Calculated properties

ReO3-type WO3 (+2.4% uniaxial strain along [111], other dimensions held) was studied in MACE-MPA-0 (machine-learned potential) (remark: without LO-TO splitting), where its maximum zone-center phonon frequency (no LO-TO splitting) equals 557 cm⁻¹. hexagonal Hf3Si3N8 in P-6 was studied in MACE-MPA-0 (machine-learned potential) (remark: without LO-TO splitting), where its maximum zone-center phonon frequency (no LO-TO splitting) equals 788 cm⁻¹. trigonal niobium molybdenum nitride (NbMoN2) in P-3m1 was studied in PBE (remark: without LO-TO splitting), where its maximum zone-center phonon frequency (no LO-TO splitting) equals 579 cm⁻¹. trigonal KAuSeO6 in P312 was studied in PBE (remark: without LO-TO splitting), where its maximum zone-center phonon frequency (no LO-TO splitting) equals 636 cm⁻¹. Experimentally, ScN (Fm-3m) has a highest zone-centre phonon of 340.7 cm⁻¹ (film, spectroscopic ellipsometry). ScN in Fm-3m (on the lattice of TiN) was studied in MACE-MPA-0 (machine-learned potential) (remark: without LO-TO splitting), where its maximum zone-center phonon frequency (no LO-TO splitting) equals 450 cm⁻¹. orthorhombic GeSiO4 in Cmmm (on the lattice of SnSiO4) was studied in SevenNet-l3i5 (machine-learned potential) (remark: without LO-TO splitting), where its maximum zone-center phonon frequency (no LO-TO splitting) equals 707 cm⁻¹. CsCl-type TiRu (+2.4% uniaxial strain along [110], other dimensions held) was studied in PW91 (remark: without LO-TO splitting), where its maximum zone-center phonon frequency (no LO-TO splitting) equals 207 cm⁻¹. tetragonal scandium aluminum nitride (ScAlN2) in P4/mmm (-1.6% biaxial strain in the (110) plane) was studied in MACE-MPA-0 (machine-learned potential) (remark: without LO-TO splitting), where its maximum zone-center phonon frequency (no LO-TO splitting) equals 591 cm⁻¹. Within PBEsol, α-quartz BeF2 in P3121 (-0.75% biaxial strain in the (0001) plane) (remark: without LO-TO splitting) is found to have a maximum zone-center phonon frequency (no LO-TO splitting) of 863 cm⁻¹. Within PET-OMat-S (machine-learned potential), rhombohedral lithium bismuth vanadium sulfide (Li2BiVS6) in R-3 (remark: without LO-TO splitting) is found to have a maximum zone-center phonon frequency (no LO-TO splitting) of 345 cm⁻¹. Measurements on SnO2 (rutile, P42/mnm) find a highest zone-centre phonon of 776 cm⁻¹ (single crystal, B2g, Raman). α-PbO2-type SnO2 was studied in PBEsol (remark: without LO-TO splitting), where its maximum zone-center phonon frequency (no LO-TO splitting) equals 713 cm⁻¹. Within MACE-MPA-0 (machine-learned potential), tetragonal lead indium niobium oxide (Pb2InNbO6) in P4/mmm (remark: without LO-TO splitting) is found to have a maximum zone-center phonon frequency (no LO-TO splitting) of 719 cm⁻¹. Within PET-OMAD-S (machine-learned potential), a nanosheet of niobium tungsten telluride (NbWTe4) (+3% biaxial strain in its plane) (remark: without LO-TO splitting) is found to have a maximum zone-center phonon frequency (no LO-TO splitting) of 251 cm⁻¹. Within PET-MAD-S 1.6 (machine-learned potential), anti-CdCl2-type Cs2O in R-3m (-0.75% biaxial strain in the (0001) plane) (remark: doubtful: it relaxed to a cell whose proportions differ from the given one's by over 8%; without LO-TO splitting) is found to have a maximum zone-center phonon frequency (no LO-TO splitting) of 267 cm⁻¹. Within SevenNet-l3i5 (machine-learned potential), tetragonal intermetallic CoRuCuAl in I-4m2 (remark: doubtful: it relaxed to a cell whose proportions differ from the given one's by over 8%; without LO-TO splitting) is found to have a maximum zone-center phonon frequency (no LO-TO splitting) of 293 cm⁻¹. Within SevenNet-0 (machine-learned potential), hexagonal Sc2AgGeN4 in P-6m2 (remark: without LO-TO splitting) is found to have a maximum zone-center phonon frequency (no LO-TO splitting) of 582 cm⁻¹. Within GFN1-xTB (tight binding), rhombohedral Ti3V2CN4 in R-3m (remark: without LO-TO splitting) is found to have a maximum zone-center phonon frequency (no LO-TO splitting) of 514 cm⁻¹. Within PBEsol, orthorhombic silver copper sulfide (AgCuS) in Cmcm (+3% biaxial strain in the (001) plane) (remark: doubtful: it relaxed to a cell whose proportions differ from the given one's by over 8%; without LO-TO splitting) is found to have a maximum zone-center phonon frequency (no LO-TO splitting) of 271 cm⁻¹. Within LDA, rock-salt HfN in Fm-3m (remark: without LO-TO splitting) is found to have a maximum zone-center phonon frequency (no LO-TO splitting) of 523 cm⁻¹. 1T-TiSe2 in P-3m1 was studied in LDA (remark: without LO-TO splitting), where its maximum zone-center phonon frequency (no LO-TO splitting) equals 317 cm⁻¹. Within PET-OMat-S+D3(BJ) (machine-learned potential), monoclinic In6S2Se3Te4 in Cm (remark: without LO-TO splitting) is found to have a maximum zone-center phonon frequency (no LO-TO splitting) of 330 cm⁻¹. orthorhombic PAsO4 in Pnma was studied in r²SCAN+rVV10 (remark: without LO-TO splitting), where its maximum zone-center phonon frequency (no LO-TO splitting) equals 1262 cm⁻¹. hexagonal yttrium indium gallium oxide (Y2InGaO6) in P-6m2 (on the lattice of Sc2InGaO6) was studied in SevenNet-0 (machine-learned potential) (remark: without LO-TO splitting), where its maximum zone-center phonon frequency (no LO-TO splitting) equals 719 cm⁻¹. orthorhombic intermetallic Ag2NiSn in Pmmn was studied in SevenNet-0 (machine-learned potential) (remark: without LO-TO splitting), where its maximum zone-center phonon frequency (no LO-TO splitting) equals 178 cm⁻¹.